DFT results

SevenNet-0 (machine-learned potential) run on Nb1 O5 Ta1 [Cmcm], pressurized to 8 GPa finished: cell volume per atom = 16.5 Å3/atom
r²SCAN run on S1 Se1 Sn1 [Cc], uniaxial strain ε = -1.6% along [010] finished: cell volume per atom = 30.4 Å3/atom
r²SCAN run on B6 Y1 [Pm-3m] finished: cell volume per atom = 9.8 Å3/atom
MACE-MPA-0 (machine-learned potential) run on Li1 Sn1 Sr1 [P63/mmc], +0.5% equibiaxial strain in (0001) finished: cell volume per atom = 29.2 Å3/atom
rigid-ion Morse (force field) run on GdAlO3 [Pm-3m] finished: cell volume per atom = 10.8 Å3/atom [experiment: GdAlO3 (Pnma): volume 10.38 Å³/atom (295 K, diffraction)]
Stillinger-Weber (force field) run on Cd1 Hg7 S6 Te2 [P3m1] finished: cell volume per atom = 26.9 Å3/atom
GGA-PBEsol run on Nb2AsP [Cc], -1.6% biaxial strain in the (001) plane finished: cell volume per atom = 16.1 Å3/atom
PET-OMat-S (machine-learned potential) run on Cu1 Zr1 [P-6m2] finished: cell volume per atom = 18.0 Å3/atom
GFN1-xTB (tight binding) run on Al1 Ga3 O6 [R3] finished: cell volume per atom = 10.3 Å3/atom
rev-vdW-DF2 run on InB3N2As2 [Pmm2] finished: cell volume per atom = 14.5 Å3/atom
GGA-PBE run on Ba1 Fe2 Hf1 O6 [R3], -2% equibiaxial strain in (10-10) finished: cell volume per atom = 12.4 Å3/atom
PET-OMat-S (machine-learned potential) run on In3P2Sb [P3m1] finished: cell volume per atom = 29.6 Å3/atom